Computed values

compound, space group, system, theory, result, lab value
orthorhombic Sr6SiGeO2, "Imm2, no. 44", pressure: 2 GPa, r2SCAN+SOC, mean atomic volume 24.7 Å^3/atom, -
L12 zirconium trialuminide, -, -, HSE06, mean atomic volume 17.0 Å^3/atom, ZrAl3 (I4/mmm): volume 17.34 Å³/atom (diffraction)
hexagonal titanium aluminum arsenide Ti6Al2As, "P-62m, no. 189", -, PBEsol, E_f -0.49 eV atom⁻¹, -
tetragonal Sr2PoS, "P4/mmm, no. 123", -, optB88-vdW, mean atomic volume 34.2 Å^3/atom, -
A15 triniobium tin, -, "+2% [111] uniaxial strain, lateral dimensions fixed", MACE-MPA-0 (machine-learned potential), E_strain 5.267 meV per atom; uniaxial tensile stress (negative in compression) 4.416 GPa, -
cubic intermetallic ScZrAl4, "F-43m, no. 216", with the lattice vectors of ScZrGa4, r²SCAN, electron-phonon mass enhancement parameter λ 0.105; electronic mean free path at T = 300 K 17.22 nm, -
rhombohedral indium gallium aluminum nitride InGa2Al2N5, "R3m, no. 160", -, optB88-vdW, hole effective mass (harmonic mean over directions) 0.632 m_e, -
rhombohedral strontium calcium oxide SrCaO2, "R-3m, no. 166", -, AM05, electron effective mass m* 0.51 m_e, -